Computed values

| crystal | symmetry | case | experiment | theory | result |
|---|---|---|---|---|---|
| 1T-titanium(IV) telluride | - | (0001) face | TiTe2 (1T-CdI2 type, P-3m1): work function = 5.5 eV ((001) face, very-low-energy electron diffraction) | r²SCAN+D4 | electron work function 5.0 eV |
| Y2Te3 | Immm | - | - | HSE06+D3 | V/N 33 Å^3/atom |
| Al4GaMg | Cmcm | - | - | optB86b-vdW | magnetization M 0.0 μB per atom |
| GeSi3C4 | Pmn21 | - | - | HSE06 hybrid DFT | magnetization M 0.0 μB per atom |
| Mn2FeGa | Imm2 | (100) surface | - | r2SCAN meta-GGA | electron work function 4.0 eV |
| AsGeSe | P-3m1 | - | - | HSE06 with spin-orbit coupling | E_g,dir − E_g (HSE06+SOC) 0.11 eV; decrease in the HSE06 bandgap on including SOC -0.05 eV |
| Al6Sb4Te3 | Imm2 | - | - | Slack's formula on r²SCAN+rVV10's elastic constants | lattice thermal conductivity at room temperature from the Slack model 1.7 W/(m K) |
| GeN2Si | Pna21 | - | - | r2SCAN meta-GGA | incompressibility 152 GPa |